Computed values

compound	space group	case	method	remark	result	experiment
silicon–germanium containing 30% germanium and 10^18.65 boron atoms/cm³, annealed at 725 °C following growth at 900 °C in a hydrogen ambient of 10^−1.5 bar	-	-	VASP (PBEsol with hybrid band edges)	-	log10 hole carrier concentration (cm-3) 18.65; acceptor level measured from the valence-band edge 0.0213 eV; supersaturation in energy terms -0.251 eV	-
LaCuGe	P63/mmc	-	r2SCAN	-	heat of formation -0.74 eV/atom	-
tetragonal yttrium nickel phosphide (YNi2P2)	P4/nmm	(112) facet	RPBE	-	E_ad of C using RPBE 3.10 eV	-
orthorhombic lithium zinc aluminum fluoride (LiZnAlF6)	Cmmm	-	HSE06	-	calculated band-gap energy 8.21 eV	-
trigonal Nb3SCl7	P3m1	-	r2SCAN+rVV10	-	volume per atom 22.1 Å³/atom	-
Nb8AsSe	P21/m	-	r2SCAN	-	volume per atom 18.2 Å³/atom	-
tetragonal CaW2Al4 intermetallic	I4/mmm	(112) facet	r2SCAN	-	γ_surf 1.91 J/m^2	-
cubic neodymium rhodium silicide (NdRhSi)	P213	-	r2SCAN	-	density ρ 7.27 g cm⁻³; energy above the convex hull of competing phases 3 meV/atom; density of states at the Fermi energy 0.28 per eV per atom	-
10 µm of 2H-Ga3InN4, doped to 2e16 cm⁻³	-	-	PBEsol	-	mixing energy relative to the binary end members 42.6 meV/atom	-
PaAl4	I4/mmm	-	r2SCAN	-	density ρ 5.91 g cm⁻³; energy above the convex hull of competing phases 98 meV/atom; cohesive energy per atom 4.28 eV/atom; density of states at the Fermi energy 1.11 per eV per atom	-
orthorhombic YTeBr	Cmcm	-	r2SCAN+D4	-	density ρ 4.66 g cm⁻³; energy above the convex hull of competing phases 24 meV/atom	-
orthorhombic magnesium zirconium nitride (MgZr2N3)	Immm	-	r2SCAN	-	magnetization M 0.00 μ_B/atom	-
monoclinic Ba2ZnPN	P21/m	-	r2SCAN	-	magnetization M 0.00 μ_B/atom	-
monoclinic Cu3Mg2SbO6	C2/m	-	HSE06	-	calculated band-gap energy 2.47 eV	-
rhombohedral sodium carbide (NaC6)	R-3m	(0001) facet, different surface termination	r2SCAN+rVV10	-	work function Φ 2.96 eV	-
rhombohedral caesium dichloroiodide	R-3m	-	a fit to the RPA's screening (on r2SCAN's bands)	-	range-separation parameter μ 1.22 Å⁻¹	-
trigonal potassium copper niobium sulfide (KCuNb2S4)	P3m1	-	r2SCAN	-	magnetization M 0.00 μ_B/atom	-
tetragonal AgPbOBr	P4/nmm	-	HSE06+D3	-	volume per atom 25.3 Å³/atom	-
ReO3-type scandium trifluoride	-	-	DD-r2SCANH	-	calculated band-gap energy 13.03 eV	-
Cl/Si(111)	-	-	our DFT code (r2SCAN)	-	ionization potential 5.88 eV; electron affinity 5.12 eV	-
tetragonal cesium osmium boride (CsOs2B2)	I4/mmm	(001) facet	r2SCAN+rVV10	-	γ_surf 0.46 J/m^2	-
SiC: 4H-SiC with 3 C added and 1 Si removed, structure 4739ff	-	-	r2SCAN	-	E − E_start -3.30 eV	-
orthorhombic Be2TeSe	Pna21	-	HSE06	-	volume per atom 19.6 Å³/atom	-
rhombohedral silver sulfide iodide	R3	-	HSE06	-	calculated band-gap energy 1.52 eV	Ag3SI (β, Pm-3m): optical gap 1.11 eV (298 K, annealed, photoacoustic spectroscopy)
monoclinic NbIO6	P21/c	-	HSE06	-	calculated minimum vertical gap between the valence and conduction bands 3.14 eV	-
trigonal KNaSO4	P-3m1	-	r2SCAN	-	volume per atom 13.8 Å³/atom	KNaSO4 (P3m1): volume 13.96 Å³/atom (diffraction)
cubic hafnium iron antimonide (HfFeSb)	F-43m	-	PBE	-	heat of formation -0.37 eV/atom	-
cubic rhodium boride (Rh4B)	Pm-3m	-	PBE	-	magnetization M 0.19 μ_B/atom	-
1T-zirconium ditelluride	-	-	r2SCAN	-	magnetization M 0.00 μ_B/atom	-
beta-cadmium uranate	-	-	r2SCAN+rVV10	-	magnetization M 0.00 μ_B/atom	-
tetragonal cesium platinum gallium phosphide (Cs2Pt5GaP2)	P4/mmm	-	r2SCAN+rVV10	-	magnetization M 0.00 μ_B/atom	-
Tb2HfN2S2	P21/c	-	r2SCAN	4f moments left out	magnetization M 0.00 μ_B/atom	-